Computed values

- Cu2ZnIn2S5 [Cm, #8]: r2SCAN meta-GGA magnetization M 0.0 μB per atom
- La2PbTe [P4/mmm, #123]: r²SCAN+rVV10 shear modulus of elasticity 28 GPa, Young's modulus of elasticity 71 GPa
- Sc6Rh7Al16 [Fm-3m]: r2SCAN meta-GGA E_f -0.9 eV/atom
- Hf7SiO16 [P1, #1]: r2SCAN meta-GGA E_f -3.6 eV/atom
- MgVF5 [C2/c], transition: Néel: HSE06 fit to orders Curie-Weiss temperature from HSE06 energy mapping -4 K
- orthoferrite YFeO3: r2SCAN meta-GGA maximum atomic magnetic moment μ_max 3.80 Bohr magnetons, magnetisation μ0M 0.00 T, E(lowest non-FM order) − E(FM) -279 meV per magnetic atom [experiment: saturation magnetisation 0.01049 T (weak ferromagnetism of canted antiferromagnet)]
- SrCu3Ga2 [Cmmm, #65]: r2SCAN meta-GGA E_f -0.2 eV/atom
- La2IrO6 [P212121, #19]: r2SCAN meta-GGA theoretical minimum vertical gap between the valence and conduction bands 0.99 eV
- CaFe2Si4O12 [C2]: r²SCAN+U shear modulus of elasticity 68 GPa, Young's modulus of elasticity 172 GPa
- Li2CaSiSe4 [I-42m, #121]: r2SCAN meta-GGA mass density 3.66 g/cm^3, energy relative to competing phases 17 meV/atom, cohesive energy 3.83 eV/atom
- Ba2TeCl2 [P-3m1, #164], compare: mixture: BEEF-vdW energy of formation ΔEf at the BEEF-vdW level -2.412 eV/atom, Bayesian error estimate for the energy of formation (BEEF-vdW) 0.159 eV/atom, spread in the energy relative to the mixture of competing phases 2 meV/atom, ensemble probability of stability against decomposition into its competing phases 0.00 %
- Sc5O7 [C2/m], (31-1) surface: r2SCAN meta-GGA electron work function 1.4 eV
- Fe3Si [Fm-3m]: r2SCAN meta-GGA E_f -0.2 eV/atom [experiment: formation enthalpy -93.72 kJ/mol]
- Zn2SeS [R3m, #160]: GW (G0W0 from HSE06) theoretical energy gap 3.3 eV
- Ti2V3C4 [C2/m]: r2SCAN meta-GGA E_f -0.7 eV/atom
- Al2VO5 [C2/c, #15]: r²SCAN+U mass density 4.18 g/cm^3, energy relative to competing phases 35 meV/atom
- Bi5Ir2O12 [C2/m]: r²SCAN+DMFT at 600 K, paramagnetic DMFT mass enhancement 1.29, DMFT electronic specific heat coefficient per formula unit 12.9 mJ/(mol K²), largest unscreened (instantaneous) local moment along one axis within DMFT 1.35 Bohr magnetons, DMFT long-time local moment along one axis in the paramagnetic state, maximum over sites 0.26 Bohr magnetons, gap in the paramagnetic DMFT spectral function 0.0 eV
- MgAl2Te4 [I-4, #82]: AFQMC on the volume (with the RPA's size correction) bulk modulus from auxiliary-field quantum Monte Carlo 32.3 GPa, volume from auxiliary-field quantum Monte Carlo 32.21 Å³ per atom, ΔV/V (AFQMC − DFT) -2.2 %
- monoclinic Cr5Te8 [C2/m], (42-3) surface: r2SCAN meta-GGA surface energy γ 0.4 J m-2
- LuWO4 [P2/c]: r²SCAN+U shear modulus of elasticity 75 GPa, Young's modulus of elasticity 198 GPa
- Mn3N [P6322, #182], (11-21) facet: r2SCAN meta-GGA surface energy γ 1.6 J m-2
- La4Mo2O11 [P42/n, #86]: r²SCAN+U magnetization M 0.0 μB per atom
- L12 LaPd3 [Pm-3m]: r2SCAN meta-GGA atomic volume 19 Å³ per atom [experiment: volume 18.85 Å³/atom (diffraction)]
- Co2MnSi [Imm2, #44]: r2SCAN meta-GGA maximum atomic magnetic moment μ_max 3.17 Bohr magnetons, magnetisation μ0M 1.56 T, absolute spin polarisation at the Fermi level 30 %, E(lowest non-FM order) − E(FM) 32 meV per magnetic atom [experiment: Co2MnSi (L21, Fm-3m): ordered moment 3.6 μB (for Mn), saturation magnetisation 1.256 T]
- pseudocubic Si3P4 [P-43m, #215]: HSE06 hybrid DFT theoretical minimum vertical gap between the valence and conduction bands 1.09 eV
- Mn5Co6Ge [P-3m1, #164], (0001) facet: r2SCAN meta-GGA surface energy γ 2.2 J m-2
- scheelite ZrGeO4: AFQMC on cohesion (with the RPA's size correction) AFQMC cohesive energy 6.385 eV/atom, correlation share of E_coh 36 %
- Sr2AuIn5 [Cmcm], (021) surface: r2SCAN meta-GGA electron work function 3.1 eV
- GdTaC2 [R-3m]: r2SCAN meta-GGA (remark: the magnetic order is undecided) maximum atomic magnetic moment μ_max 6.92 Bohr magnetons, magnetisation μ0M 0.00 T, absolute spin polarisation at the Fermi level 0.00 %, E(lowest non-FM order) − E(FM) -3 meV per magnetic atom
- Sc3AsS2 [Immm, #71]: r2SCAN meta-GGA E_f -2.0 eV/atom
- Mn5Si3-type Zr5Si3 [P63/mcm], (11-22) surface: r2SCAN meta-GGA electron work function 3.6 eV
- CaAgF5 [P-1, #2], (01-1) facet: r2SCAN meta-GGA ionization potential (IP) 7.9 eV